| crystal | symmetry | case | theory | result | experiment |
|---|---|---|---|---|---|
| Ti2Ge3C5 | P3m1 | - | r²SCAN-L | harmonic average of the effective mass of holes over crystal directions 0.488 m0 | - |
| epsilon-MoO3 | - | +1.5% (001) biaxial strain | r²SCAN+rVV10 | calculated minimum vertical band gap 3.328 eV | MoO3 (orthorhombic alpha-MoO3, Pnma): smallest direct gap = 3.2 eV (nanostructure, diffuse reflectance spectroscopy) |
| CaSrSeTe | R3m | - | PBEsol | V/N 30.5 A^3/atom | - |
| Ni2PdSn | Cmcm | - | HISS | calculated energy gap 0.00 eV | - |
| o-HfO2 | Pca21 | +2% (100) biaxial strain | HSE06 | calculated energy gap 5.93 eV | unstrained HfO2 (phase not stated): band gap = 5.9 eV |
| double perovskite Ba2MgWO6 | Fm-3m | - | r2SCAN | polycrystalline longitudinal sound velocity 5.860 km/s; transverse sound velocity v_t of the polycrystalline aggregate 3.392 km/s; Θ_D (elastic) 472.5 K | - |
| AgSbS2 | Pnma | - | rVV10 | m_e* 0.34 m0 | - |
| Cd2Zn3Te5 | R3m | - | PBEsol | heat of formation -0.37 eV atom⁻¹ | - |